First-principles data

EuSO₄ [I4₁/a] by r2SCAN+rVV10 -> largest atomic moment 6.80 μB, magnetisation 1.09 T, lead of parallel spins over the best other order 1 meV per magnetic atom
Hg₃Na₅ [I4/mcm] by PBE -> density 5.19 g/cm³, energy above competing phases 10 meV/atom, cohesive energy 0.95 eV/atom, states at Fermi level 0.43 per eV per atom
rhombohedral CsGeCl₃ [R3m] by HSEsol -> magnetic moment 0.00 μB/atom
WCoCl₅ [Cmme] by r2SCAN+U+rVV10 -> density 3.83 g/cm³
Zn₅Mg₂Te₇ [I4̄m2] by HSE06 -> calculated band gap 2.39 eV
Ba₃SiTeS₄ [I4/mcm] by HSEsol -> calculated least direct gap 2.81 eV, calculated band gap with spin-orbit coupling 2.76 eV, density 4.51 g/cm³, energy above competing phases 71 meV/atom
CsB₂F₇ [C2] by HSE06 -> calculated least direct gap 9.93 eV, density 2.41 g/cm³, energy above competing phases 4 meV/atom
MgNaKH₄ [I4mm] by HSE06 -> calculated band gap 4.34 eV
CoLi₄O₅ [P6₃/mmc] by r2SCAN+U -> volume 7.8 Å³/atom
ScHfTi [P63/mmc] by PBEsol -> density 7.52 g/cm³, states at Fermi level 1.11 per eV per atom
LaYS2I2 [P2/c] by r2SCAN+rVV10 -> magnetic moment 0.00 μB/atom
Cd₄I₇Cl [P3m1] by r2SCAN+rVV10 -> volume 34.4 Å³/atom
Ba₂SbBr [R3̄m] by r2SCAN+rVV10 -> density 4.76 g/cm³, energy above competing phases 12 meV/atom, cohesive energy 3.98 eV/atom
SiO₂ [R3̄m] by r2SCAN+rVV10 -> formation energy -3.01 eV/atom [experimental value: SiO2 (alpha, P3121): formation enthalpy = -910.94 kJ/mol (298 K)]
TaTlB₂O₆ [Ama2] by HSE06 -> calculated least direct gap 5.23 eV
V₂O₃F [Amm2] by PBE+U -> magnetic moment 0.50 μB/atom
Ba₃N [P6₃/mcm] by r2SCAN+rVV10 -> volume 44.7 Å³/atom
TaBr₃ [P6̄2m] by r2SCAN+rVV10 -> volume 28.7 Å³/atom
Eu3Si2Se6 [C2/m] by r2SCAN+rVV10 -> formation energy -1.45 eV/atom
SrCO₃ [Pmmn] by PBE -> density 3.24 g/cm³, cohesive energy 6.00 eV/atom [experimental value: SrCO3 (strontianite, Pnma): density = 3.7 g/cm³]
Re₄As₆S₃ [R3m] by HSE06 -> calculated least direct gap 0.47 eV
ULi₃N₃ [Pm3̄m] by PBE -> density 5.96 g/cm³, cohesive energy 4.87 eV/atom
(Se4S4)(Cl2)4 [I4] by r2SCAN+D4 -> volume 32.0 Å³/atom
Be₂RbF₅ [P31m] by r2SCAN+rVV10 -> volume 13.0 Å³/atom [experimental value: Be2RbF5 (P1): volume = 14.31 Å³/atom (diffraction)]
Al₄Cs₂O₇ [P1̄] by r²SCAN -> formation energy -2.90 eV/atom
CoRbBr₃ [R3̄c] by r2SCAN+rVV10 -> calculated band gap 1.49 eV
Sc₂Gd₃S₇ [C2/m] by r²SCAN -> magnetic moment 0.58 μB/atom
CuFeF6 [R-3], transition: Curie by PBE+U linear response, Monte Carlo -> Curie temperature by linear response 557 K
Heusler LuCu2In [Fm-3m] by PBE -> density 9.78 g/cm³, energy above competing phases 32 meV/atom, cohesive energy 3.68 eV/atom, states at Fermi level 0.36 per eV per atom
AlICl₆ [C2/m] by r2SCAN+D4 -> magnetic moment 0.00 μB/atom
NiAuF4 [P2/m] by r2SCAN+U -> volume 13.3 Å³/atom
HgCs₂GeO₄ [C2] by r2SCAN+rVV10 -> bulk modulus 51 GPa